First-principles data

## orthorhombic Cs2SO4
r2SCAN meta-GGA results
crystal cohesive energy: 4.28 eV/atom

## green phase BaTm2CuO5
revPBE results
cell length a: 12.184 Å
b: 5.678 Å
c: 7.220 Å
lab value: a = 12.101, b = 5.628, c = 7.079 Å (diffraction, on the paper's own axes)

## FeB-type MnB
r2SCANh results
site-resolved spin magnetic moment of Mn: 2.43 μ_B

## alpha-Bi2Mo3O12
r2SCAN meta-GGA results
cell length a: 7.712 Å
b: 11.462 Å
c: 11.944 Å
angle between the a and c axes: 114.62 deg

## Co2Al5 intermetallic (space group P6_3/mmc)
vdW-DF-cx results
cell length a: 7.634 Å
c: 7.542 Å
lab value: a = 7.656, c = 7.593 Å

## BaIrO3 (space group Pm-3m)
r2SCAN+D3 results
cell length a: 4.015 Å
lab value: a = 4.101 Å (diffraction)

## zinc-blende CdSe (space group F-43m)
LAK results
enthalpy of formation: -0.8 eV/atom
lab value: CdSe (hexagonal, P63mc): formation enthalpy -144.8 kJ/mol (298 K)

## Cd2SiO4 (space group Fddd)
revTPSS results
bulk elastic modulus: 121 GPa
lab value: bulk modulus 119.2 GPa (single crystal, 298 K, single-crystal X-ray diffraction in a diamond-anvil cell to 9.51 GPa)

## zinc telluride ZnTe
revPBE results
remark: of the electrons alone, at long wavelengths
index of refraction (n): 2.99
birefringence Δn: 0.000
lab value: refractive index 3.1 (single crystal, at 590 nm)

## skutterudite PrRu4P12
r2SCAN+D4 results
volume per atom: 15 Å3/atom

## GdScS3 (space group Pnma)
DFT (PBEsol) results
volume per atom: 21 Å3/atom
lab value: volume 21.24 Å³/atom (diffraction)

## Ni2SiO4 spinel
MS2 results
isotropic modulus of rigidity: 101 GPa
aggregate Young's modulus: 264 GPa
ν_iso: 0.304
elastic stiffness constant C11: 370 GPa
elastic stiffness constant C12: 153 GPa
elastic stiffness constant C13: 153 GPa
lab value: shear modulus 106 GPa (spinel, single crystal, 298 K), C11 366 GPa (spinel, single crystal, 298 K), C12 155 GPa (single crystal, 293 K, Brillouin spectroscopy); Ni2SiO4 (olivine, Pnma): Poisson's ratio 0.29 (single crystal, 298 K, Hill average of single-crystal constants, Brillouin scattering)

## transjordanite (Ni2P)
rVV10 results
enthalpy of formation: -0.4 eV/atom
lab value: formation enthalpy -44 kcal/mol (298 K)

## YAB (YAl3(BO3)4)
PBE0 results
volume per atom: 9 Å3/atom
lab value: volume 9.02 Å³/atom (diffraction)

## barium lanthanum indium selenide BaLa2In2Se7 (space group Pbam)
r2SCAN+D3 results
enthalpy of formation: -1.7 eV/atom

## marcasite-type RuP2
PBE0 results
cell length a: 5.091 Å
b: 5.878 Å
c: 2.859 Å
lab value: a = 5.117, b = 5.891, c = 2.871 Å (diffraction, on the paper's own axes)

## Au2HfAl (space group Fm-3m)
B3LYP results
enthalpy of formation: -0.5 eV/atom

## IrSn2 intermetallic (space group Fm-3m)
optB88-vdW results
cell length a: 6.442 Å
lab value: a = 6.34 Å (cF12)

## orthorhombic bixbyite Mn2O3
r2SCANh results
remark: in its own antiferromagnetic order
net spin moment: 0.0 μB/atom

## wurtzite-derived Zn2PN3
MS2 results
cell length a: 9.297 Å
b: 5.443 Å
c: 4.925 Å
lab value: a = 9.418, b = 5.44, c = 4.948 Å (powder X-ray diffraction, on the paper's own axes)

## barium vanadium oxide Ba3V2O8 (space group R-3m)
revPBE+D3 results
remark: without LO-TO splitting
highest optical phonon frequency at Γ: 847 cm-1

## manganese boride MnB4 (space group P2_1/c)
DFT (PBEsol) results
site-resolved spin magnetic moment of Mn: 0.00 μ_B

## zinc-blende InP (space group F-43m)
rev-vdW-DF2 results
cell length a: 5.926 Å
lab value: a = 5.869 Å (cubic)

## mercury fluoride HgF2 (space group Fm-3m)
r2SCAN, corrected for spin-orbit coupling results
enthalpy of formation: -1.6 eV/atom
lab value: formation enthalpy -422.6 kJ/mol (cubic, 298 K)